| Compound | Symmetry | System | Functional | Remark | Result | experiment |
|---|---|---|---|---|---|---|
| GeIBr₂ | C2/m, #12 | - | HSE06+D3 | - | shortest distance from Ge to its first shell of neighbours 2.295 Å; longest distance from Ge to its first shell of neighbours 2.493 Å | - |
| MgMnCl4 | P2/m | - | r2SCAN+rVV10 | - | bulk modulus 24 GPa | - |
| B-Ta2O5 | C2/c | -2% biaxial strain in the (100) plane | HSE06 | - | volume 12 Å³ per atom | unstrained Ta2O5 (Pmmm): volume = 12.73 Å³/atom (diffraction) |
| LaMn12 | I4/mmm | - | r2SCAN | doubtful | computed band gap 0.0 eV | - |
| Ti₅Pt₃Ni₂Ge₅ | C2, #5 | at 15 GPa | PET-OMat-S+D3(BJ) (machine-learned potential) | - | volume 15 Å³ per atom | - |
| ReW₃S₄Se₄ | Imm2, #44 | - | HSE06+D3(BJ) | - | computed band gap 0.0 eV | - |
| GaAl₃P₃As | R3m, #160 | on the lattice of GaAl3P3Sb | TASK | doubtful | mean electron mass 0.35 electron masses | - |
| NbMnIn | P6₃/mmc, #194 | - | PBEsol | - | bulk modulus 127 GPa | - |
| In2CF2 | R-3m | - | SevenNet-l3i5+D3(BJ) (machine-learned potential) | - | bulk modulus 62 GPa | - |
| CoGeO2 | Cm | on the lattice of MnGeO2 | r2SCAN+rVV10 | - | net moment 0.0 μB per atom | - |
| Pt₂Ni₃AgAl₆ | Amm2, #38 | - | MS-B86bl | - | density of states within about 0.4 eV of the Fermi level 0.326 states/eV per atom | - |
| ZrNbSe₄ | P2/m, #10 | +1.5% uniaxial strain along [001] | r2SCAN+rVV10 | - | density of states within about 0.2 eV of the Fermi level 0.428 states/eV per atom; energy relative to the unstrained cell 1.875 meV/atom; uniaxial stress, positive in tension 1.751 GPa | - |
| Bi₂Se₃ | P31c, #159 | - | r2SCAN | - | computed band gap 1.0 eV | Bi2Se3 (tetradymite, R-3m): band gap = 0.27 eV (298 K) |
| ZrSe₂ | R-3m, #166 | - | r2SCAN | - | computed band gap 0.6 eV | ZrSe2 (1T, P-3m1): band gap = 1.2 eV |
| FeNi₉Cu₂ | P4/mmm, #123 | -1.2% uniaxial strain along [001] | r2SCAN | - | density of states within about 0.4 eV of the Fermi level 0.889 states/eV per atom; spin polarisation near the Fermi level -64.60 %; largest spin moment on one atom 3.114 μB; energy relative to the unstrained cell 0.613 meV/atom; uniaxial stress, positive in tension -1.512 GPa | - |
| BaSrMgS2I2 | Cmmm | - | MVS | - | mean electron mass 0.48 electron masses | - |
| NaGeP | P6₃mc, #186 | - | PET-MAD-S 1.6 (machine-learned potential) | - | shear modulus (Hill average) 28.72 GPa; Young's modulus (Hill average) 70.44 GPa; elastic constant C11 103.9 GPa; elastic constant C12 24.32 GPa; elastic constant C13 18.98 GPa; elastic constant C33 64.64 GPa | - |
| VPd₃ | Pm-3m, #221 | +1.5% uniaxial strain along [001] | BEEF-vdW | - | density of states within about 0.2 eV of the Fermi level 1.294 states/eV per atom; spin polarisation near the Fermi level 83.89 %; largest spin moment on one atom 1.527 μB; energy relative to the unstrained cell 1.450 meV/atom; uniaxial stress, positive in tension 2.022 GPa | - |
| MnB2 | P6/mmm | +2.4% uniaxial strain along [0001], other dimensions held | PBEsol | - | net moment 0.0 μB per atom | unstrained MnB2 (AlB2 type, P6/mmm): saturation moment per atom = 0.0633 μB |
| SrFeAlSe₄ | P4/nbm, #125 | - | HSE06 | - | volume 27 Å³ per atom | - |
| InCdCrBr₆ | P312, #149 | - | HSE06 | - | computed band gap 1.5 eV | - |
| Zr₃PdSi₃ | C2/m, #12 | +4.5% biaxial strain in the (001) plane, other dimensions held | r2SCAN | - | computed band gap 0.0 eV | - |
| ordered In₀.₅Ga₀.₅P | P3m1, #156 | +1.5% biaxial strain in the (0001) plane | GFN1-xTB (tight binding) | - | energy relative to the unstrained cell 4.641 meV/atom; mean in-plane stress, positive in tension 2.025 GPa | - |
| Ti12FeCo3 | C2/m | - | PBEsol | - | volume 14 Å³ per atom | - |